Simulation summary

intermetallic CoNiCuGa (F-43m, No. 216) by RPBE → density of states within about 0.2 eV of the Fermi level 1.354 states/eV per atom, mean Fermi velocity 2.256 10⁵ m/s, spin polarisation near the Fermi level -66.65 %, largest spin moment on one atom 1.188 μB
gold copper germanide (Au2CuGe3) (P-3m1, No. 164) by DFT (PBEsol) (remark: doubtful: it includes the strain energy of another functional's geometry) → energy of formation 0.0 eV/atom
magnesium scandium niobium oxide (MgSc2NbO6) (R32, No. 155) by DFT (r2SCAN) → density of states at the Fermi level 0.380 states/eV per atom
intermetallic LiCaCu4 (Cmmm, No. 65) by DFT (PBEsol) → theoretical band gap 0.0 eV
4H-SiC, [0001] axis strained uniaxially by -1.6% by Tersoff (force field) → volume 10 Å³/atom; vs observed: unstrained SiC (R3m): volume 10.33 Å³/atom (diffraction)
CdZnSSe (R3m, No. 160) by DFT (PBE) (remark: doubtful: it includes the strain energy of another functional's geometry) → energy of formation -0.7 eV/atom
Bi2Te2S (R-3m, No. 166), under biaxial strain of -0.8% in the (0001) plane by revPBE+D3(BJ) → theoretical band gap 0.2 eV; vs observed: unstrained Bi2Te2S (R-3m): band gap 0.22 eV (polycrystal, from the Seebeck coefficient against temperature)
intermetallic Ag9In2Bi (P2/m, No. 10) by DFT (r2SCAN) → volume 19 Å³/atom
Heusler YCu2In (Fm-3m, No. 225) by DFT (PBE) → density of states within about 0.2 eV of the Fermi level 0.356 states/eV per atom, mean Fermi velocity 6.749 10⁵ m/s, Drude plasma energy (mean over directions) 4.856 eV, resistivity times mean free path, ρλ (mean over directions) 14.49 10⁻¹⁶ Ω m²
ordered Mg0.75Zn0.25O (R-3m, No. 166) by LDA (VWN) → theoretical band gap 3.1 eV
ordered SnS0.5Se1.5 (P3m1, No. 156) by PBE+D3(BJ) → volume 25 Å³/atom
titanium vanadium oxide (Ti3VO6) (Pm, No. 6), [010] axis strained uniaxially by -2% by PET-OMat-S (machine-learned potential) (remark: doubtful: it relaxed to a cell whose proportions differ from the given one's by over 8%) → volume 11 Å³/atom
Ga2Al4As3Sb3 (Cm, No. 8), under biaxial strain of -0.75% in the (100) plane by PET-OMAD-S (machine-learned potential) → volume 26 Å³/atom
ordered Mg0.25Zn0.75O (P3m1, No. 156), under biaxial strain of -3.6% in the (0001) plane by rigid-ion Morse (force field) → volume 11 Å³/atom
barium strontium titanium oxide (BaSrTi2O6) (P4mm, No. 99), under biaxial strain of -1.6% in the (001) plane by DFT (r2SCAN) → theoretical smallest direct gap 2.349 eV; vs observed: BaSrTi2O6 (alloy, Pm-3m): smallest direct gap 3.96 eV (film, optical transmittance)
rhombohedral KNbO3 (R3m) by DFT (PBEsol) → static permittivity 46; vs observed: KNbO3 (perovskite, Amm2): static permittivity 700 (298 K)